WReS3Se (P3m1)
functional: revTPSS
net magnetic moment: 0.09 μB per atom

CoSiV (No. 62), +3.38% shear, axes [001] and [010]
functional: PBEsol
density of states within about 0.4 eV of the Fermi level: 0.745 states/eV per atom
energy relative to the unstrained cell: 5.455 meV/atom
shear stress: 4.425 GPa

Al2GaP3 (No. 156), biaxial ε∥ = -2.4%, (0001) plane
functional: PBE0@PBE
calculated band gap: 2.59 eV

rock-salt RbH (Fm-3m), -3% biaxial strain in the (001) plane
functional: HSE06
calculated smallest direct gap: 3.885 eV
observed: unstrained RbH (Fm-3m): band gap = 4.91 eV (powder, optical transmission)